Simulation summary

At the GGA-PBEsol level, the (001) surface of θ-Al2O3 (C2/m) (5.5 Å film) shows a calculated VBM–CBM gap of 3.06 eV. In the lab, bulk Al2O3 (θ, C2/m) shows a band gap of 7.4 eV.
According to optB86b-vdW, the (0001) surface of α-Ga2O3 (R-3c) (4.5 Å film) (remark: doubtful: it includes the strain energy of another functional's geometry) has a surface formation energy of 1.40 J m⁻².
At the MACE-MPA-0 (machine-learned potential) level, the TiNbN<sub>2</sub> (11-20) surface (P-6m2) (film thickness 8.8 Å) shows a surface formation energy of 2.35 J m⁻².
According to PET-OMAD-S+D3(BJ) (machine-learned potential), the c-BP (110) surface (film thickness 20.8 Å) has a surface formation energy of 2.71 J m⁻².
At the GGA-PBEsol level, Na<sub>3</sub>PSe<sub>4</sub> (P-42<sub>1</sub>c) (remark: doubtful) shows an orientationally averaged electronic relative permittivity ε<sub>r</sub>,∞ of 5.500.
According to DFT-LDA, PbSnSSe (R3m) has a C44 of 56.18 GPa, a Poisson's ratio from the Hill-averaged bulk and shear moduli of 0.254, a polycrystalline P-wave velocity of 3.894 km s⁻¹, a shear sound speed (polycrystalline) of 2.236 km s⁻¹ and an elastic Debye temperature θ<sub>D</sub> of 252.8 K.
According to GGA-PBE, TeSe<sub>8</sub> (P1) has a formation energy of 0.00 eV per atom.
At the HSE06@PBE level, the BaTeO<sub>3</sub> (001) surface (P2<sub>1</sub>/m) (film thickness 13.5 Å) shows an ionisation energy of 6.06 eV.
At the GGA-PBE level, the (001) surface of Nb4AlTe8 (F-43m) (11.2 Å film) shows a D(E) averaged from about 0.2 eV below to about 0.2 eV above E<sub>F</sub> of 0.482 states/eV per atom.
According to PBE+rVV10L, a Pb atom occupying an Al lattice site in wurtzite AlN (+1% equibiaxial strain parallel to (0001), Pb doping level 4.17%) has a calculated width of the largest electronic gap close to E<sub>F</sub> of 2.201 eV and a calculated E<sub>LUMO</sub> − E<sub>HOMO</sub> of 0.079 eV. Experiment gives undoped AlN (2H, P63mc) a band gap of 6.2 eV (300 K).
At the DFT-LDA level, a 2D sheet of Fe<sub>2</sub>AsI (P4mm) (1L) (remark: doubtful) shows a WF of 5.30 eV.
At the HSE06 hybrid DFT level, the diamond cubic Si (001) surface (slab thickness 9.6 Å, H-passivated) shows a calculated E<sub>g</sub>^dir of 2.019 eV. When bulk Si (diamond, Fd-3m) is measured, the smallest direct gap is 3.4 eV (approximate).
According to PBE+D3(BJ), a 2D sheet of alpha-PtO<sub>2</sub> (P6<sub>3</sub>mc) (4 layers thick) (remark: doubtful) has an ionisation energy of 6.87 eV.
According to PET-MAD-S 1.6 (machine-learned potential), Ag (Cmcm) has a mean atomic volume of 17.5 Å3/atom. In the lab, Ag (Fm-3m) shows a volume of 16.87 Å³/atom (diffraction).
According to GGA-PBE, the PtIrGeSi (100) surface (Pmn2<sub>1</sub>) (film thickness 7.2 Å) has a D(E) averaged from about 0.2 eV below to about 0.2 eV above E<sub>F</sub> of 0.480 states/eV per atom.
According to r2SCAN+rVV10, a 2D sheet of YCI (C2/m) (2 layers thick) has a WF of 4.40 eV.
According to HSE06@PBE, the SnSi<sub>5</sub> (010) surface (Imm2) (slab thickness 5.9 Å, H-passivated) has an ionisation energy of 4.65 eV.
According to PET-MAD-S 1.6 (machine-learned potential), Ga2Al3PAs4 (I-4m2) has a lowest ω<sub>opt</sub>(Γ) (< 0 if imaginary) of 63.63 cm^-1.
At the rSCAN level, Pb substituting for In in InP (I-4m2) (under -0.5% of biaxial strain in the (001) plane, 1 in 16) (remark: doubtful) shows a total magnetization of the cell of 0.500 μB and a largest local magnetic moment (spin contribution) of 0.052 μB.
At the HSE06 hybrid DFT level, Fe<sub>3</sub>PdN (Pm-3m) shows a largest local magnetic moment (spin contribution) of 3.014 μB.
At the PET-OMat-S (machine-learned potential) level, the ordered Al<sub>0.5</sub>Ga<sub>0.5</sub>N (100) surface (P-4m2) (film thickness 4.7 Å) shows a surface formation energy of 2.06 J m⁻².
According to RPBE, the (001) surface of SrAg2Hg (Cmcm) (15.1 Å film) has a D(E) averaged from about 0.2 eV below to about 0.2 eV above E<sub>F</sub> of 0.405 states/eV per atom.
According to r2SCAN+rVV10, a vanadium atom occupying a Ti lattice site in ordered Zr<sub>0.5</sub>Ti<sub>0.5</sub>O<sub>2</sub> (C2/m) (site fraction 1/6) (remark: doubtful: it includes the strain energy of another functional's geometry) has a substitution energy of 2.27 eV.
According to rev-vdW-DF2, a (110)-cut slab of TiFe (roughly 8 Å in thickness, outermost Fe sites occupied by Ru) has a D(E) averaged from about 0.2 eV below to about 0.2 eV above E<sub>F</sub> of 0.738 states/eV per atom.
According to GGA-PBEsol, the (100) surface of Ga3AsP2 (Cmc21) (17.5 Å film) has a mean distance to the closest neighbouring atom of 2.351 Å, a z<sub>max</sub> − z<sub>min</sub> of the slab's atomic positions of 15.90 Å and a shortest interatomic distance of 2.293 Å.
According to GGA-PBE, the TaWSi<sub>4</sub> (010) surface (Cmmm) (film thickness 12.0 Å) has a WF of 4.40 eV.
According to PBE+D3(BJ), GaTeCl (Pnnm) (remark: doubtful) has an effective mass of electrons of 0.27 m₀.
At the GGA-PBE level, ordered InSe<sub>0.5</sub>S<sub>0.5</sub> (Pmn2<sub>1</sub>) shows a formation energy of -0.50 eV per atom.
According to PBE+rVV10L, the face-centered cubic Pt (001) surface (film thickness 7.9 Å) has a WF of 5.73 eV. Measurements on Pt (fcc, Fm-3m) find a work function of 5.65 eV (polycrystal).
According to GGA-PBE, the Cd<sub>3</sub>S<sub>2</sub>Se (11-20) surface (P3m1) (film thickness 4.3 Å) has a surface formation energy of 0.25 J m⁻².
At the PBE+D3(BJ) level, a 2D sheet of Mo<sub>3</sub>S<sub>4</sub>SeTe (Cm) (1L) shows an energy of cleavage of 0.54 J m⁻².
At the PET-OMAD-S (machine-learned potential) level, rock-salt TaC (Fm-3m) shows a shear modulus (VRH average) of 156.3 GPa, a Young's modulus (Voigt–Reuss–Hill average) of 400.9 GPa, a C11 of 663.3 GPa, a C12 of 129.3 GPa, a C44 of 107.5 GPa and a Poisson's ratio from the Hill-averaged bulk and shear moduli of 0.282. As measured, TaC (Fm-3m) has a shear modulus of 220 GPa (B1, 300 K), a Young's modulus of 540 GPa, a C11 of 595 GPa (B1, single crystal, ultrasonics), a C12 of 150 GPa (B1, single crystal, neutron data), a C44 of 153 GPa (B1, single crystal, ultrasonics) and a Poisson's ratio of 0.24 (face centered cubic).